Calculations on Ga1 Hf4 N2 Sc1 (No. 187) with r²SCAN yield a cell length a of 3.222 Å, a c lattice constant of 14.63 Å, a calculated density of 10.81 g/cm3, an avg. NN distance rNN of 2.438 Å, a minimum first-shell distance around Hf of 2.220 Å and a maximum first-shell Hf–neighbour separation r_max of 2.270 Å.

With PBEsol, we obtain for C1 N2 O2 Sm2 (No. 164) a cell length a of 3.796 Å, a c lattice constant of 8.143 Å, a calculated density of 6.092 g/cm3 and an avg. NN distance rNN of 1.834 Å. When it is measured, a = 3.828, c = 8.267 Å (powder X-ray diffraction).

Calculations on Al1 Au1 Se1 Te1 (No. 99) (external pressure of 8 GPa) with r²SCAN yield a cell length a of 3.855 Å, a c lattice constant of 11.04 Å, a calculated density of 8.717 g/cm3, an avg. NN distance rNN of 2.606 Å, a minimum first-shell distance around Au of 2.726 Å and a maximum first-shell Au–neighbour separation r_max of 2.987 Å.

Calculations on TaO2 (I41/a) with HSE06 yield a cell length a of 13.76 Å, a c lattice constant of 5.916 Å, a calculated density of 10.10 g/cm3, an avg. NN distance rNN of 1.973 Å, a minimum first-shell distance around Ta of 1.948 Å and a maximum first-shell Ta–neighbour separation r_max of 2.142 Å. In the lab, it shows a = 13.32, c = 6.12 Å (diffraction). In the lab, TaO2 (phase not stated) shows a density of 10 g/cm³ (tetragonal).

With r²SCAN, we obtain for Al2 Ni1 Ru2 (No. 107) (under uniaxial strain of +2.4% in the [001] direction) a cell length a of 2.930 Å, a c lattice constant of 14.99 Å, a calculated density of 8.124 g/cm3, an avg. NN distance rNN of 2.539 Å, a minimum first-shell distance around Ni of 2.496 Å and a maximum first-shell Ni–neighbour separation r_max of 3.105 Å.

With r²SCAN, we obtain for C3 Ge5 Pb1 Si7 (No. 160) (external pressure of 12 GPa) a cell length a of 3.562 Å, a c lattice constant of 71.23 Å, a calculated density of 5.110 g/cm3, an avg. NN distance rNN of 2.083 Å, a minimum first-shell distance around Si of 1.826 Å and a maximum first-shell Si–neighbour separation r_max of 2.300 Å.

Calculations on Bi1 Sc4 Se3 (No. 47) (under uniaxial strain of +2.4% in the [010] direction) with r²SCAN yield a cell length a of 3.935 Å, a cell parameter along the b axis of 5.768 Å, a c lattice constant of 7.933 Å, a calculated density of 5.771 g/cm3, an avg. NN distance rNN of 2.754 Å and a minimum first-shell distance around Bi of 2.884 Å.

Calculations on Hf2 S2 Se4 W1 (No. 156) (under uniaxial strain of -2.4% in the [1-100] direction) with rev-vdW-DF2 yield a cell length a of 3.422 Å, a c lattice constant of 19.82 Å, a calculated density of 7.482 g/cm3, an avg. NN distance rNN of 2.580 Å, a minimum first-shell distance around W of 2.467 Å and a maximum first-shell W–neighbour separation r_max of 2.498 Å.